First-principles data

crystal	symmetry	system	functional	cell volume per atom [Å3/atom]	measured
B₄N₂AsP	P1	-1% uniaxial strain along [001]	DFT (PBE)	10.3	-
AuGa	Cmmm	-	PET-OMat-S (machine-learned potential)	19.1	AuGa (Pnma): volume = 17.14 Å³/atom (diffraction)
Fe₅Pt₂Ni₄Ag	Pmm2	-	MACE-MPA-0 (machine-learned potential)	12.9	-
Zn₃InGaO₆	R3m	-	MACE-MPA-0+D3(BJ) (machine-learned potential)	12.4	-
InBN₂	P3m1	-	DFT-LDA	10.2	-
ScMn4Al8	I4/mmm	-	SevenNet-0 (machine-learned potential)	14.8	volume = 14.99 Å³/atom (diffraction)
delta′-NbN	-	-	AM05	10.6	volume = 10.55 Å³/atom (diffraction)
BaSrO2	R-3m	-3.6% biaxial strain in the (11-20) plane	PET-OMat-S (machine-learned potential)	18.9	-